Computed values

Task: estimate the r²SCAN result for Ti4AlC2 (Cmcm).
Answer: G 116 GPa and modulus of elasticity 283 GPa

Task: estimate the G0W0@r2SCAN result for ordered CdTe<sub>0.25</sub>Se<sub>0.75</sub> (#121) (start: r²SCAN).
Answer: G0W0-corrected r2SCAN minimum direct band gap 1.62 eV and r2SCAN-based G0W0 direct–fundamental gap difference 0.00 eV

Task: estimate the r²SCAN result for the (111) facet of ordered Zr<sub>0.5</sub>Ti<sub>0.5</sub>O<sub>2</sub> (#18) (on: cation).
Answer: E<sub>ads</sub>(NH<sub>3</sub>) on a metal or metalloid ion -1.48 eV

Task: estimate the r2SCAN+rVV10 result for Sc5Si2Te (I4/mcm).
Answer: theoretical VBM–CBM gap 0.00 eV

Task: estimate the r²SCAN result for Fe6AlGe (R-3m) (face: (1 1 0)).
Answer: surface energy γ of the (110) face with its energetically favored termination 1.45 J/m^2 and work function of the most stable (110) termination 4.44 eV

Q: What does r2SCAN+rVV10 give for La3PbN (Pm-3m)?
A: The net magnetization is 0.00 μB/atom.

Q: What does r²SCAN give for Ni<sub>3</sub>ScAs<sub>2</sub> (#12)?
A: The G is 59 GPa and the modulus of elasticity is 158 GPa.

Task: estimate the r²SCAN result for the (211) facet of Nowotny–Juza lithium zinc nitride.
Answer: surface energy σ 1.41 J/m^2

Task: estimate the r²SCAN result for interstitial P in SrSiO3 (P-1).
Answer: binding energy E<sub>b</sub> of one inserted P atom -3.56 eV, V(host + one P atom) − V(host) 21.6 Å3 and P-induced change in net cell magnetic moment (one atom added) 1 μB

Task: estimate the r2SCAN+rVV10 result for the (0001) surface of CaIr (R-3m).
Answer: surface energy σ 0.29 J/m^2

Task: estimate the r²SCAN result for a dilute Mn impurity in Hf<sub>3</sub>BN<sub>2</sub> (#71).
Answer: solution energy of Mn relative to its pure element 2.56 eV, Mn solution enthalpy at saturation 2.67 eV and relaxation volume of the Mn solute -1.9 Å3

Q: What does HSE give for Sc<sub>2</sub>Sr<sub>3</sub>O<sub>6</sub> (#139)?
A: The theoretical minimum direct band gap is 4.06 eV.

Q: What does r²SCAN give for Sn<sub>4</sub>Mg<sub>4</sub>O<sub>11</sub> (#1)?
A: The net magnetization is 0.00 μB/atom.

Q: What does r²SCAN give for H in an interstitial position (H<sub>i</sub>) in TlPdDy (#189) (remark: 4f moments left out)?
A: The binding energy E<sub>b</sub> of one inserted H atom is 0.39 eV, the V(host + one H atom) − V(host) is 3.3 Å3 and the H-induced change in net cell magnetic moment (one atom added) is 0.00 μB.

Q: What does PBE0 give for Mg<sub>7</sub>ReO<sub>16</sub> (#1)?
A: The density is 4.30 g/cm3 and the energy above the convex hull of competing phases is 376 meV atom⁻¹.

Q: What does r2SCAN+rVV10 give for F in an interstitial position (F<sub>i</sub>) in ordered Mg<sub>0.75</sub>Cd<sub>0.25</sub>Te (#115) (remark: may include the filling of a band)?
A: The binding energy E<sub>b</sub> of one inserted F atom is 3.06 eV.

Q: What does DD-RSH-CAM give for Zn2SiS4 (I-42m)?
A: The theoretical DD-RSH-CAM band gap is 4.85 eV.

Q: What does r2SCAN+U give for Ba2YCoO5 (P21/c)?
A: The G is 40 GPa and the modulus of elasticity is 104 GPa.

Task: estimate the a hybrid's calculation of manganese's light (HSE06 ΔSCF on r2SCAN+U's structure, scaled to measurement) result for TaCa<sub>2</sub>K<sub>3</sub>O<sub>6</sub> (#12).
Answer: Mn²⁺ emission energy 1.93 eV

Q: What does r2SCAN+rVV10 give for CuBaBr<sub>3</sub> (#14)?
A: The compression modulus is 28 GPa.

Q: What does r2SCAN+D4 give for TaZrTe<sub>4</sub> (#164)?
A: The compression modulus is 27 GPa.

Q: What does r²SCAN give for InNi<sub>4</sub>Gd (#216)?
A: The formation enthalpy is -0.34 eV/atom.

Q: What does the study of doping limits (r2SCAN+rVV10, against HSE06's band edges) give for Al<sub>2</sub>SiTe (#122)?
A: The depth of the n-type pinning level below the bottom of the conduction band is 0.04 eV and the p-type pinning level E<sub>pin</sub> − E<sub>VBM</sub> is 0.50 eV.

Task: estimate the r2SCAN+rVV10 result for Sc3ZrO6 (Ia-3).
Answer: site magnetic moment (max.) 0.24 μB, spontaneous magnetization 0.00 T and ferromagnetic stabilization energy relative to the lowest competing magnetic order -10 meV per magnetic atom

Q: What does r²SCAN give for the (10-1) surface of Nb5Mo5Si6 (Cm)?
A: The surface energy σ is 2.66 J/m^2.

Task: estimate the r2SCAN+rVV10 result for the (100) surface of CaB2C4 (Amm2).
Answer: work function φ 2.67 eV

Task: estimate the r²SCAN result for the (10-11) facet of Sn<sub>2</sub>Pd<sub>5</sub>Mn<sub>3</sub> (#166).
Answer: work function φ 3.98 eV

Q: What does r²SCAN give for the (102) facet of famatinite-type In<sub>0.75</sub>Ga<sub>0.25</sub>As (#121) (remark: on (102), next to As and In)?
A: The dissociative adsorption barrier of gas-phase H<sub>2</sub> (r2SCAN) is 0.934 eV, the r²SCAN co-adsorption energy of adjacent H<sub>2</sub> fragments is 0.12 eV and the r2SCAN transition-state energy for H<sub>2</sub> dissociation is 0.93 eV.

Q: What does r2SCAN+rVV10 give for PbSe<sub>3</sub> (#11)?
A: The volume is 28.8 A^3/atom.

Task: estimate the r2SCAN+U+rVV10 result for the (111) surface of Y2Mn2O7 (Fd-3m) (remark: may be polar).
Answer: surface energy σ 1.68 J/m^2

Q: What does r2SCAN+U give for V<sub>2</sub>Sc<sub>2</sub>O<sub>7</sub> (#12) (remark: the magnetic order is undecided)?
A: The site magnetic moment (max.) is 0.83 μB, the spontaneous magnetization is 0.17 T and the ferromagnetic stabilization energy relative to the lowest competing magnetic order is 0.7 meV per magnetic atom.

Q: What does r²SCAN give for the (001) facet of Cu<sub>2</sub>V (#67)?
A: The work function φ is 4.32 eV.